Calculated properties

Formula	Space group	Functional	Remark	Result	experimental value
C4H6AgN3	I-42d	HSE06	-	electronic permittivity 2.90; refractive index 1.70; birefringence 0.045; reflectance below the gap 0.068; electronic polarisability 12.5 Å³ per formula unit	-
SrCrSn(PO4)3	R-3	r²SCAN+U and HSE06	-	electronic permittivity 2.86; ionic permittivity 6.34; refractive index 1.69; birefringence 0.026; reflectance below the gap 0.066; electronic polarisability 21.1 Å³ per formula unit	-
anti-PbCl2-type Rb2S	-	HSE06	-	electronic permittivity 3.27; refractive index 1.81; birefringence 0.011; reflectance below the gap 0.083; electronic polarisability 10.5 Å³ per formula unit	-
Tl2Cu2SnS4	Ibam	r2SCAN	-	electronic permittivity 9.32; refractive index 3.05; birefringence 0.103; reflectance below the gap 0.257; electronic polarisability 36.3 Å³ per formula unit; highest polar longitudinal frequency 360 cm-1	-
Cu2MoSe4	I-42m	r²SCAN and r²SCAN+rVV10	-	electronic permittivity 8.22; ionic permittivity 0.39; refractive index 2.87; birefringence 0.399; reflectance below the gap 0.233; electronic polarisability 27.4 Å³ per formula unit	-
(H3O)CdCl3	Pnma	HSE06	-	electronic permittivity 2.86; refractive index 1.69; birefringence 0.077; reflectance below the gap 0.066; electronic polarisability 12.1 Å³ per formula unit	-
Mg2SnGeP4	I-4	r2SCAN	-	electronic permittivity 8.27; ionic permittivity 2.42; refractive index 2.88; birefringence 0.108; reflectance below the gap 0.234; electronic polarisability 31.8 Å³ per formula unit	-
La2ZnTi3O10	I-4m2	r2SCAN	-	electronic permittivity 5.28; ionic permittivity 76.6; refractive index 2.30; birefringence 0.075; reflectance below the gap 0.155; electronic polarisability 27.6 Å³ per formula unit	-
ScAl3C3	P63/mmc	r2SCAN	-	electronic permittivity 9.91; ionic permittivity 122; refractive index 3.15; birefringence 0.155; reflectance below the gap 0.268; electronic polarisability 14.5 Å³ per formula unit	-
SrCa3Sn4O12	Pm	HSE06	-	electronic permittivity 3.77; refractive index 1.94; birefringence 0.007; reflectance below the gap 0.103; electronic polarisability 28.9 Å³ per formula unit	-
Sc2Zr8O19	P-4m2	r2SCAN	-	electronic permittivity 5.01; ionic permittivity 41.0; refractive index 2.24; birefringence 0.095; reflectance below the gap 0.146; electronic polarisability 45.0 Å³ per formula unit	-
AlOCl	Pmmn	r²SCAN and r²SCAN+rVV10	-	electronic permittivity 2.93; ionic permittivity 3.47; refractive index 1.71; birefringence 0.124; reflectance below the gap 0.069; electronic polarisability 4.13 Å³ per formula unit	-
Ga2S3	R-3m	r²SCAN and r²SCAN+rVV10	has imaginary modes	electronic permittivity 8.37; refractive index 2.89; birefringence 0.366; reflectance below the gap 0.237; electronic polarisability 16.0 Å³ per formula unit; highest polar longitudinal frequency 351 cm-1	Ga2S3 (β, monoclinic, Cc): size of the birefringence 0.0239 (single crystal); Ga2S3 (γ, F-43m): electronic permittivity 5.8 (298 K, infrared reflectivity), zone-centre LO phonon 10.8 THz (298 K, infrared reflectivity)
AgCN	R3m	HSE06	-	electronic permittivity 3.35; refractive index 1.83; birefringence 0.329; reflectance below the gap 0.086; electronic polarisability 5.27 Å³ per formula unit	refractive index 1.685 (at 589 nm, in the basal plane)
AgCuMgF6	P-31c	r²SCAN and HSE06	-	electronic permittivity 5.80; ionic permittivity 4.86; refractive index 2.41; birefringence 0.230; reflectance below the gap 0.171; electronic polarisability 16.8 Å³ per formula unit	-
scheelite-type LuVO4	-	r2SCAN	-	electronic permittivity 4.84; ionic permittivity 11.1; refractive index 2.20; birefringence 0.115; reflectance below the gap 0.141; electronic polarisability 9.10 Å³ per formula unit	-
NaSi	C2/c	r2SCAN	-	electronic permittivity 7.70; ionic permittivity 6.62; refractive index 2.77; birefringence 0.101; reflectance below the gap 0.221; electronic polarisability 7.81 Å³ per formula unit	-
augelite Al2(PO4)(OH)3	-	r2SCAN	-	electronic permittivity 2.47; ionic permittivity 3.11; refractive index 1.57; birefringence 0.023; reflectance below the gap 0.049; electronic polarisability 9.72 Å³ per formula unit	refractive index 1.576 (augelite, at 589 nm, biaxial), size of the birefringence 0.014 (augelite, single crystal, at 589 nm)
Ba3SrSn4O12	Pmmm	HSE06	-	electronic permittivity 4.02; refractive index 2.01; birefringence 0.001; reflectance below the gap 0.112; electronic polarisability 33.3 Å³ per formula unit	-
Al2SbAs	P-4m2	HSE06	-	electronic permittivity 9.21; refractive index 3.03; birefringence 0.030; reflectance below the gap 0.254; electronic polarisability 18.1 Å³ per formula unit	-
CdZn3O4	P3m1	r2SCAN	-	electronic permittivity 5.27; ionic permittivity 5.11; refractive index 2.30; birefringence 0.058; reflectance below the gap 0.155; electronic polarisability 14.4 Å³ per formula unit	-
LiCaAlF6 (LiCAF)	-	r2SCAN	-	electronic permittivity 1.99; ionic permittivity 4.18; refractive index 1.41; birefringence 0.002; reflectance below the gap 0.029; electronic polarisability 6.15 Å³ per formula unit	refractive index 1.39 (trigonal, single crystal, average index)
K4Nb2Si8O23	P-1	HSE06	-	electronic permittivity 2.56; refractive index 1.60; birefringence 0.023; reflectance below the gap 0.053; electronic polarisability 43.7 Å³ per formula unit	-
PdSe	P42/mbc	r2SCAN	-	electronic permittivity 22.6; ionic permittivity 1.91; refractive index 4.75; birefringence 0.252; reflectance below the gap 0.425; electronic polarisability 8.42 Å³ per formula unit	-